Calculated properties

Ba2CuAgSb2 (barium copper silver antimonide) (P-6m2), +1% uniaxial strain along [11-20] by r2SCAN → unit-cell parameter c 9.408 angstrom, density 6.196 g/cm³, nearest-neighbor distance averaged over all atoms 3.021 angstrom, d_min(Ag–first shell) 2.743 angstrom, maximum distance from Ag to its first-shell neighbors 2.753 angstrom, mean transverse normal strain -0.262 %
β-O (R-3m) by r²SCAN+D3(BJ) (remark: doubtful) → unit-cell parameter c 10.92 angstrom, nearest-neighbor distance averaged over all atoms 1.223 angstrom; vs observed: a = 3.307, c = 11.256 Å (β)
C7H6ClNO4S (P-1), -0.5% uniaxial strain along [001] by rVV10 → unit-cell parameter c 8.590 angstrom, nearest-neighbor distance averaged over all atoms 1.248 angstrom, d_min(H–first shell) 1.088 angstrom, maximum distance from H to its first-shell neighbors 1.099 angstrom; vs observed: C7H6ClNO4S (P-1): a = 6.975, b = 8.231, c = 8.789 Å (298 K, on the paper's own axes)
Ru2Ir9Co (P4/mmm), -0.5% biaxial strain in the (100) plane by PBEsol → unit-cell parameter c 11.32 angstrom, density 20.30 g/cm³, nearest-neighbor distance averaged over all atoms 2.659 angstrom, d_min(Co–first shell) 2.650 angstrom, maximum distance from Co to its first-shell neighbors 2.682 angstrom, strain along the (100) plane normal 0.397 %
intermetallic Ba2Sr2Zn (I4/mmm), +2.25% uniaxial strain along [100] by r2SCAN → unit-cell parameter c 27.47 angstrom, density 3.474 g/cm³, nearest-neighbor distance averaged over all atoms 3.801 angstrom, d_min(Zn–first shell) 3.542 angstrom, maximum distance from Zn to its first-shell neighbors 3.542 angstrom, mean transverse normal strain -0.620 %
CrTiNbN3 (chromium titanium niobium nitride) (P3m1), +1.5% biaxial strain in the (10-10) plane by PBEsol → unit-cell parameter c 7.341 angstrom, density 6.771 g/cm³, nearest-neighbor distance averaged over all atoms 2.085 angstrom, d_min(N–first shell) 2.049 angstrom, maximum distance from N to its first-shell neighbors 2.206 angstrom, strain along the (10-10) plane normal -1.108 %
Pb2H2Cl4 (P21/c) by r²SCAN+rVV10 (remark: doubtful) → unit-cell parameter c 9.101 angstrom
intermetallic NiAu5Ga2Bi2 (P3m1) by PBEsol (remark: doubtful) → unit-cell parameter c 12.19 angstrom
KZn2BO3F2 (R32) by PBEsol (remark: doubtful) → unit-cell parameter c 20.61 angstrom
intermetallic Fe4CoNi3 (P4mm), +3% biaxial strain in the (100) plane by PBEsol → unit-cell parameter c 14.94 angstrom, density 8.464 g/cm³, nearest-neighbor distance averaged over all atoms 2.399 angstrom, d_min(Co–first shell) 2.399 angstrom, maximum distance from Co to its first-shell neighbors 2.562 angstrom, strain along the (100) plane normal -1.542 %
intermetallic SrCaMg2Cu4 (P4/mmm), +1% uniaxial strain along [100] by r2SCAN → unit-cell parameter c 26.50 angstrom, density 4.515 g/cm³, nearest-neighbor distance averaged over all atoms 2.730 angstrom, d_min(Cu–first shell) 2.463 angstrom, maximum distance from Cu to its first-shell neighbors 2.759 angstrom, mean transverse normal strain -0.360 %
α-Sr2VO4 (I4/mmm), -0.5% biaxial strain in the (100) plane by r2SCAN → unit-cell parameter c 12.67 angstrom, density 5.277 g/cm³, nearest-neighbor distance averaged over all atoms 2.092 angstrom, d_min(Sr–first shell) 2.479 angstrom, maximum distance from Sr to its first-shell neighbors 2.688 angstrom, strain along the (100) plane normal 0.352 %; vs observed: unstrained Sr2VO4 (K2NiF4 type, I4/mmm): a = 3.834, c = 12.587 Å (200 K, neutron powder diffraction)